Simulation summary

1. Si3N4, (0001) film, about 7 Å thick, with Sb for the outermost N: r2SCAN ionisation energy 5.43 eV
2. ZnCdMg2O4 in P3m1, (11-20) face, t_film = 8.4 Å: PBE ⟨dNN⟩ 1.976 Å, extent of the slab's atomic coordinates along the surface normal 7.378 Å, minimum nearest-neighbour distance 1.880 Å
3. WS2 in P63/mmc, sheet, 1 layer: PBE+D3(BJ) EA 3.76 eV [expt.: WS2 (R3m): electron affinity 3.62 eV (film, 1 layer, inverse photoemission with UPS)]
4. alpha-CsCl in Pm-3m, (1 1 0) face, t_film = 5.8 Å: revPBE (remark: doubtful: it includes the strain energy of another functional's geometry) surface energy γ 0.05 J/m²
5. Zr2Si in I4/mcm, (1 0 1) face, t_film = 8.2 Å: PBE (remark: doubtful: it includes the strain energy of another functional's geometry) surface energy γ 1.98 J/m²
6. CdLi4P2 in R-3m: PBE bulk elastic modulus 34 GPa
7. CdSb in Pbca, (0 0 1) face, t_film = 8.5 Å: HSE06 ionisation energy 4.94 eV
8. WNbSe4 in Cm, atomically thin sheet, 1-layer: PBE+D3(BJ) energy of cleavage 0.63 J/m²
9. zinc-blende GaP in F-43m, (1 1 0) face, t_film = 9.7 Å: HSE06@PBE ionisation energy 5.76 eV [expt.: ionisation energy 6.01 eV ((110) face)]
10. AlIn2PAs2 in Imm2, (0 1 0) face, t_film = 12.5 Å: PBEsol surface energy γ 0.57 J/m²
11. Sn2TiS3Se3 in P3m1: LDA bulk elastic modulus 41 GPa
12. LuYMg8Rb2Sb8 in C2/m: PBEsol bulk elastic modulus 41 GPa
13. TiSc2SiO7 in Cm, (0 1 0) face, t_film = 8.6 Å: PBE (remark: doubtful: it includes the strain energy of another functional's geometry) surface energy γ 1.15 J/m²
14. ZrHfS2Te2 in Pm: PBE+D3(BJ) D(E) averaged from about 0.2 eV below to about 0.2 eV above EF 0.212 states/eV per atom
15. ScBaO2I in C2/c, Te_I, sublattice concentration 1/6: PBEsol net μ_spin per cell 1 Bohr magnetons, maximum site-projected spin moment 0.553 Bohr magnetons
16. GaIn4P5 in R3m, (11-20) face, t_film = 8.3 Å: PBE surface energy γ 0.56 J/m²
17. InGaPSb in P3m1, (11-20) surface, 8.4 Å film: LDA EA 3.99 eV
18. zinc-blende InP in F-43m: LDA atomic volume 24.6 A^3/atom [expt.: volume 25.41 Å³/atom (diffraction)]
19. wurtzite AlSb in P6_3mc, (11-20) face, t_film = 13.1 Å: RPBE (remark: doubtful: it includes the strain energy of another functional's geometry) surface energy γ 0.40 J/m²
20. Ta2Se4S in Cm: vdW-DF-cx (remark: doubtful: the cell and its end members may not have kept one structure) alloy formation enthalpy from the C2/m parent compounds Ta2S5 and Ta2Se5 3.210 meV per atom
21. AlInN2 in R-3m, V_In (q = 0), 28 atoms per supercell: TPSS (remark: doubtful: the moment doesn't fit the electron count, so bands are partly filled on this k-mesh) net μ_spin per cell 2.701 Bohr magnetons, maximum site-projected spin moment 0.189 Bohr magnetons
22. AlScIn2N4 in Cm, (0 1 0) face, t_film = 3.4 Å: PBE surface energy γ 1.15 J/m²
23. SnGe in R-3m, Sb_Sn, sublattice concentration 1/14: PBEsol substitution energy 0.15 eV
24. L12 Au3Pt: SevenNet-0 (machine-learned potential) ΔEf 0.02 eV atom⁻¹
25. 2H-MoS2 in P63/mmc, neutral Mo-on-S antisite, 24-atom cell: HSE06 computed largest Eg near the Fermi energy 1.097 eV, computed E_gap (HOMO-LUMO) 1.097 eV, net μ_spin per cell 2 Bohr magnetons, maximum site-projected spin moment 2.128 Bohr magnetons
26. Al4P2AsSb in R3m, (11-20) face, t_film = 10.0 Å: HSEsol computed bandgap energy 0.89 eV
27. SnGeSi in P3m1: r2SCAN D(E) averaged from about 0.2 eV below to about 0.2 eV above EF 0.031 states/eV per atom
28. FeCoB in Fmmm: PET-OMat-S (machine-learned potential) ΔEf -0.28 eV atom⁻¹
29. MoWC2 in P-6m2: BLYP (remark: doubtful: it includes the strain energy of another functional's geometry) ΔEf -0.21 eV atom⁻¹
30. cristobalite SiO2 in P4_12_12, (0 0 1) face, t_film = 5.2 Å: LDA EA 4.72 eV [expt.: SiO2 (amorphous): electron affinity 0.9 eV (298 K)]
31. CdCl2 in R-3m, atomically thin sheet, 5-layer-thick film: PBEsol+D3(BJ) ionisation energy 7.91 eV
32. W3Ti in Cmmm, (0 1 0) face, t_film = 6.7 Å: PBEsol workfunction 4.88 eV